Calculated properties

When HfPbO3 (perovskite, Pbam) is measured, the band gap is 3.4 eV (optical measurement). We ran DFT-HSE06 on HfPbO$_3$ (R-3) and found that its calculated minimum vertical band gap is 4.698 eV.

When the (100) surface of Ba2InO3Cl (P4/nmm) (10.5 Å film) is calculated with r2SCAN+D3(BJ)+SOC, the conduction band minimum below the vacuum level is 2.57 eV.

When the (11-20) surface plane of Sr$_2$Ba$_5$ (R-3m) (d$_{slab}$ = 10.2 Å) is calculated with DFT-r2SCAN, the work function is 2.43 eV.

Experimentally, TiMgO3 (geikielite, R-3) has a band gap of 3.7 eV. When LiNbO3-type TiMgO$_3$ is calculated with AM05, the calculated largest E$_g$ near the Fermi energy is 3.486 eV and the calculated occupied-unoccupied gap is 3.486 eV.

When Au substituting for Cd (site 2 of 3) in Cd5HgO6 (C2/m) (1 in 15) is calculated with vdW-DF3-opt1, the D(E) averaged from about 0.4 eV below to about 0.4 eV above E$_F$ is 0.078 states/eV per atom.

When H substituting for O (next to 1 Mo) in CuMoO4-III (P-1) (1 in 16) is calculated with DFT-PBEsol (remark: not the ground state; doubtful: two programs disagree under PBEsol), the D(E) averaged from about 0.4 eV below to about 0.4 eV above E$_F$ is 0.253 states/eV per atom, the spin polarisation of the electronic states near the Fermi level is -43.19 %, the net spin magnetic moment per cell is 2.931 μB and the largest local magnetic moment (spin contribution) is 0.508 μB.

We ran optB88-vdW on 2H-NbS$_2$ (P6$_3$/mmc) (remark: doubtful: the cells may differ in a second way, such as a distortion that only some of them made, so their differences needn't come from the stated change) and found that its D(E) averaged from about 0.4 eV below to about 0.4 eV above E$_F$ is 0.720 states/eV per atom.

When the (100) surface plane of FeCaPN (P4/nmm) (d$_{slab}$ = 7.3 Å) is calculated with v2-sregTM (remark: doubtful), the work function is 3.77 eV.

When IrMn$_2$Hf$_3$ (P4/mmm) is calculated with DFT (LDA), the D(E) averaged from about 0.2 eV below to about 0.2 eV above E$_F$ is 0.855 states/eV per atom and the largest local magnetic moment (spin contribution) is 0.001 μB.

When a neutral vacancy on the aluminum sublattice in AlIr$_7$ (Fm-3m) (supercell size: 32 atoms, chemical potential limit: Al-rich) is calculated with PET-OMAD-S (machine-learned potential), the energy of formation is 3.63 eV.

When substitutional carbon on the nitrogen site (site 2 of 7) in Hf$_2$Ti$_3$Cr$_2$N$_7$ (R3m) (4.76% C doping) is calculated with DFT-r2SCAN, the D(E) averaged from about 0.4 eV below to about 0.4 eV above E$_F$ is 0.287 states/eV per atom, the spin polarisation of the electronic states near the Fermi level is -22.25 %, the net spin magnetic moment per cell is 13.51 μB and the largest local magnetic moment (spin contribution) is 2.525 μB.

We ran DFT-HSE06 on substitutional gallium on the lead site in PbCaSr (Pnma) (substitution level 1/8) (remark: doubtful: it includes the strain energy of another functional's geometry) and found that its ΔE$_{sub}$ is 1.35 eV.